PBE+D3(BJ) predicts that 3R-tungsten disulphide (R3m, no. 160) (P = 1.5 GPa) has a volume per atom of 17 Å³/atom. Experimentally, WS2 (R3m) at ambient pressure has a volume of 17.74 Å³/atom (diffraction).

PBEsol predicts that Rb2MnSe2 (Ibam, no. 72) has a largest on-site spin moment of 4.507 Bohr magnetons.

HSE06@PBE gives MgZn2CdO4 (Pm, no. 6) a calculated lowest direct band-gap energy E_dir of 2.403 eV.

PBEsol predicts that BaPbZr2O6 (P4/mmm) (remark: doubtful: it includes the strain energy of another functional's geometry) has a heat of formation of -2.9 eV/atom.

PBEsol gives LaMn4Al8 (I4/mmm, no. 139) (-2.25% (001) biaxial strain) an electronic density of states near the Fermi level (within about 0.4 eV) of 0.717 states/eV per atom, a spin polarization P close to the Fermi level of -15.32 %, a largest on-site spin moment of 2.045 Bohr magnetons, a strain energy per atom of 13.91 meV per atom and a mean biaxial stress (tension positive) of -6.448 GPa.

LDA predicts that NbVGa6 (C2/m, no. 12) has a heat of formation of -0.3 eV/atom.

r²SCAN gives Ba2SrWO6 (R-3, no. 148) ([0001] axis strained uniaxially by +1%) a lattice parameter along the a axis of 6.119 angstrom, a unit-cell parameter c of 14.78 angstrom, a volumetric mass density of 6.673 g/cm3, a mean nearest-neighbour (NN) spacing of 2.139 angstrom, a shortest Ba–neighbor distance in the first coordination shell of 2.698 angstrom and a longest center-to-vertex distance in the Ba coordination polyhedron of 3.128 angstrom.

PBE+D4 gives ordered CdS0.5Te0.5 (P3m1, no. 156) (+3% (0001) biaxial strain) a strain energy per atom of 11.92 meV per atom and a mean biaxial stress (tension positive) of 2.094 GPa.